Simulation summary

rVV10 gives a sheet of Nb2S5 [Pmmn] (2 layers) an E_vac − E_VBM of 6.70 eV.
In the lab, the (110) surface of CdTe (F-43m) shows an ionisation energy of 5.8 eV ((110) face). HSE06@PBE predicts that the (110) zinc blende cadmium(II) telluride surface (11.7 Å thick layer) has an E_vac − E_VBM of 5.70 eV.
SCAN gives the (010) surface of TiSnO4 [Cmmm] (10.1 Å film) an E_vac − E_VBM of 7.50 eV.
LAK predicts that a (110)-cut slab of Si2N2O (disilicon dinitride oxide) (thickness ~9 Å, P replacing the outermost N atoms) has an E_vac − E_VBM of 6.09 eV.
PBE0@PBE gives a (110) slab of NaC (disodium acetylide) [I41/acd, #142] (11.8 Å thick layer) an E_vac − E_VBM of 6.26 eV.
DFT (PBEsol) predicts that a (100) slab of ZrO2 (zirconium oxide) [Pca21, #29] (10.6 Å thick layer) has an E_vac − E_VBM of 7.22 eV.
r2SCAN+D3(BJ)-ATM gives a 2D form of HfZrSn2S8 [Pm, #6] (thickness of 2 layers) an E_vac − E_VBM of 6.92 eV.
PBE+D3(BJ) gives a 2D form of ordered GaTe0.5Se0.5 [P3m1, #156] (1-layer) (remark: doubtful) an E_vac − E_VBM of 5.44 eV.
rev-vdW-DF2 predicts that a sheet of WSSe (remark: doubtful) has an E_vac − E_VBM of 5.18 eV.
DFT-LDA predicts that a 2D form of Sb2SeTe2 [R3m, #160] (thickness of 2 layers) (remark: doubtful) has an E_vac − E_VBM of 5.53 eV.
r2SCAN+rVV10 predicts that the (001) ordered Si0.5Ge0.5 surface [C2/c, #15] (hydrogen-terminated film, 4.8 Å thick) has an E_vac − E_VBM of 5.08 eV.
When the (110) surface of AlSb (F-43m) is measured, the ionisation energy is 5.22 eV (single crystal, (110) face, 2e+17 carriers per cm³, 300 K, p-type, photoemission threshold). r2SCAN meta-GGA predicts that the (110) zinc blende aluminium antimonide surface (6.6 Å thick layer) has an E_vac − E_VBM of 5.16 eV.